According to DFT (r2SCAN), Gd2Fe2CP2 (C2/m) has an average volume per atom of 15.7 Å³/atom.
At the DFT (r2SCAN) level, Co3Si (P63/mmc) shows an average volume per atom of 10.6 Å³/atom.
At the DFT (r2SCAN) level, Ti<sub>4</sub>Mn<sub>3</sub>Pt (No. 229) shows an average volume per atom of 14.7 Å³/atom.
According to r²SCAN+U, SnVO4 (Cmmm) has an average volume per atom of 10.9 Å³/atom.
At the DFT (r2SCAN) level, Ag<sub>2</sub>NiF<sub>4</sub> (No. 14) shows an average volume per atom of 12.9 Å³/atom.
According to DFT (r2SCAN), NaSbP<sub>2</sub>S<sub>6</sub> (No. 4) has an average volume per atom of 23.7 Å³/atom.
At the DFT (r2SCAN) level, Fe<sub>2</sub>TcAl (No. 225) shows an average volume per atom of 12.9 Å³/atom.
At the r²SCAN+rVV10 level, CaAl2Si2-type BaCd<sub>2</sub>As<sub>2</sub> shows an average volume per atom of 27.2 Å³/atom.
At the DFT (r2SCAN) level, Nb<sub>2</sub>CrB<sub>2</sub> (No. 127) shows an average volume per atom of 11.4 Å³/atom.
At the DFT (r2SCAN) level, La<sub>2</sub>Al<sub>17</sub> (No. 166) shows an average volume per atom of 18.4 Å³/atom.
When CaCu3Ti4O12 (Im-3) is measured, the volume is 10.09 Å³/atom (diffraction). According to hybrid DFT (HSE06), calcium copper titanate (CaCu<sub>3</sub>Ti<sub>4</sub>O<sub>12</sub>) (No. 204) has an average volume per atom of 10.0 Å³/atom.
At the DFT (r2SCAN) level, Cd2ZnS3 (Cmc21) shows an average volume per atom of 23.3 Å³/atom.
As measured, Sr2CuTeO6 (I4/m) has a volume of 12.49 Å³/atom (diffraction). According to r²SCAN+U, Sr2CuTeO6 (I4/m) has an average volume per atom of 12.6 Å³/atom.
According to DFT (r2SCAN), Rb2LiAlH6 (P-3m1) has an average volume per atom of 14.6 Å³/atom.
Experiment gives PdO (P42/mmc) a volume of 12.23 Å³/atom (diffraction). According to DFT (r2SCAN), tetragonal palladium(II) oxide (No. 131) has an average volume per atom of 12.5 Å³/atom.
At the r²SCAN+U level, BaTe<sub>2</sub>O<sub>6</sub> (No. 63) shows an average volume per atom of 14.7 Å³/atom.
At the DFT (r2SCAN) level, Zr<sub>3</sub>TaGa<sub>2</sub>N<sub>2</sub> (No. 156) shows an average volume per atom of 15.5 Å³/atom.
At the DFT (r2SCAN) level, BaRu<sub>2</sub>O<sub>6</sub> (No. 162) shows an average volume per atom of 14.9 Å³/atom.
At the DFT (r2SCAN) level, Dy3NiGaSe7 (P63) shows an average volume per atom of 23.2 Å³/atom.
At the r²SCAN+rVV10 level, Al<sub>2</sub>SiTe (No. 115) shows an average volume per atom of 26.2 Å³/atom.
At the DFT (r2SCAN) level, FeCo<sub>4</sub> (No. 87) shows an average volume per atom of 11.1 Å³/atom.
At the DFT (r2SCAN) level, ZrVMo (Imma) shows an average volume per atom of 17.4 Å³/atom.
According to r²SCAN+U, Ba2CeMnO5 (P21/c) has an average volume per atom of 17.5 Å³/atom.
At the r²SCAN+U level, Na<sub>4</sub>Ni<sub>5</sub>O<sub>10</sub> (No. 2) shows an average volume per atom of 10.2 Å³/atom.